Simulation summary

chalcopyrite InLiTe₂ (space group I-42d) by DFT (PBE) -> lowest zone-center optical phonon frequency (negative if imaginary) 43.48 1/cm
ZnGeN₂ (space group P-6m2) by PBE+D3(BJ) (remark: without LO-TO splitting) -> ω_max(Γ) 659 1/cm; vs experiment: ZnGeN2 (Pna21): highest zone-centre phonon = 785.9 cm⁻¹ (single crystal, polarized micro-Raman)